First-principles data

Compound  Space group  Case  Functional  Remark  Result  observed
W3MoS7Te  Cm  -  PBE0@PBE  -  calculated smallest direct gap 2.661 eV  -
vacancy-ordered double perovskite Cl₆Cs₂Pt  Fm-3m, cubic  -  PBE  -  calculated band gap 1.99 eV  optical gap = 2.16 eV (powder)
MnFeCl<sub>4</sub>  No. 12  isolated sheet, 2 ML  rev-vdW-DF2  -  mean distance to the nearest neighbour 2.479 Å; height between the outermost atoms 8.660 Å; mean spacing of the layers 5.856 Å  -
Ti<sub>2</sub>CrN<sub>3</sub>(010) surface  No. 71  t<sub>film</sub> = 6.3 Å  PBEsol  -  magnetic moment 0.37 μB per atom  -
BiSbSeTe<sub>2</sub>  No. 160  isolated sheet, 2 ML  PBE+D3(BJ)  -  cleavage energy 0.49 J/m²  -
ordered HgSe<sub>0.2</sub>Te<sub>0.8</sub>(010) surface  No. 8  t<sub>film</sub> = 6.8 Å  PBEsol  -  mean distance to the nearest neighbour 2.719 Å; distance between the film's outermost nuclei 5.025 Å; shortest distance between two atoms 2.597 Å  -
WMoN2  P3m1  -  PBE  -  density of states within about 0.4 eV of the Fermi level 0.697 states/eV per atom  -
yellow TlI  -  isolated sheet, 4 ML  LDA  -  calculated band gap 1.95 eV  bulk TlI (Cmcm): band gap = 2.8 eV
HfWCN  P3m1  -  PBEsol  -  bulk modulus 315 GPa  -
CuGaAl(110) surface  No. 216  t<sub>film</sub> = 6.1 Å  LDA  doubtful: it includes the strain energy of another functional's geometry  surface energy 1.37 J/m²  -
Zr<sub>2</sub>Zn(100) surface  No. 139  t<sub>film</sub> = 6.6 Å  r2SCAN  -  calculated band gap 0.00 eV  -
BiSb<sub>3</sub>Se<sub>3</sub>Te<sub>3</sub>  No. 8  -  HSE06@PBE  -  calculated smallest direct gap 0.310 eV  -
Ga<sub>3</sub>Al<sub>2</sub>P<sub>3</sub>As<sub>2</sub>  No. 8  substitutional S impurity at the As site (next to 3 Al and 1 Ga), on 1 of 6 sublattice sites  PBE  -  substitution energy 0.26 eV  -
ordered Hf<sub>0.25</sub>Ti<sub>1.75</sub>N  No. 38  substitutional P impurity at the N site (site 1 of 3), on 1 of 8 sublattice sites  PBEsol  -  density of states within about 0.4 eV of the Fermi level 0.514 states/eV per atom  -
layered hexagonal AlN  P63/mmc  (10-10) surface, 14.3 Å film  PBEsol  -  ionization energy 4.66 eV  AlN (P63mc): ionisation energy = 9.5 eV (air-exposed epitaxial film, unchanged after sputter and anneal, synchrotron ARUPS)
MgHf2O5  Cmcm  -  r2SCAN  -  lattice constant a 3.939 Å; lattice constant b 10.26 Å; lattice constant c 10.36 Å; density 7.315 g/cm³; mean distance to the nearest neighbour 2.008 Å; shortest distance between two atoms 1.966 Å  -
K<sub>2</sub>S(111) surface  No. 225  t<sub>film</sub> = 4.3 Å  LDA  -  ionization energy 2.92 eV  -
SrMg  No. 65  -  PBE  -  volume 36.7 Å³ per atom  -
AuAg<sub>9</sub>In<sub>2</sub>  No. 123  substitutional Cd impurity at the In site, on 1 of 4 sublattice sites  PBEsol  doubtful  substitution energy -0.02 eV  -
Ti<sub>6</sub>BSi<sub>2</sub>  No. 189  -  PW91  -  density of states within about 0.4 eV of the Fermi level 0.730 states/eV per atom  -
TiMoCu<sub>2</sub>(100) surface  No. 31  t<sub>film</sub> = 6.6 Å  PBE  -  density of states within about 0.2 eV of the Fermi level 0.925 states/eV per atom  -
RuIr  P-6m2  (11-20) surface, 5.5 Å film  PBE  -  calculated band gap 0.00 eV  -
Y<sub>2</sub>ScAlN<sub>4</sub>  No. 10  -  PBE  -  hole mass (harmonic mean over directions) 0.347 m_e; shear modulus (Hill average) 106.1 GPa; Young's modulus (Hill average) 264.8 GPa; Poisson's ratio (Hill average) 0.248; longitudinal speed of sound in a polycrystal 7.875 km/s; transverse speed of sound in a polycrystal 4.558 km/s  -
PdPtGeSi(100) surface  No. 31  t<sub>film</sub> = 3.6 Å  PET-OMat-S (machine-learned potential)  -  surface energy 0.87 J/m²  -
TaMo<sub>3</sub>Se<sub>8</sub>  No. 187  neutral Se vacancy (site 3 of 4), 36-atom supercell, elemental reference states  PBE+D3(BJ)  -  formation energy 3.22 eV  -
GeBrI  No. 156  isolated sheet, 1L nanosheet  r2SCAN  doubtful  ionization energy 6.20 eV  -
TaNbAsP(010) surface  No. 44  t<sub>film</sub> = 6.8 Å  PBEsol  -  mean distance to the nearest neighbour 2.498 Å; distance between the film's outermost nuclei 5.575 Å; shortest distance between two atoms 2.452 Å  -
spinel ZnGa<sub>2</sub>O<sub>4</sub>  -  -  PBE0@PBE  -  calculated band gap 5.05 eV  -
MgGeO3  C2/m  (100) surface, 12.4 Å film  rigid-ion Morse (force field)  -  surface energy 0.71 J/m²  -
GeSiO4  C2221  (110) surface, 10.2 Å film  PBE  -  ionization energy 8.33 eV  -
TaNbN  P31m  O substituting for N (site 1 of 2), 1 in 9  PBEsol  -  substitution energy -0.40 eV  -
ordered TaS<sub>0.5</sub>Se<sub>1.5</sub>  No. 160  -  PBE+D3(BJ)  doubtful  density of states within about 0.4 eV of the Fermi level 0.620 states/eV per atom  -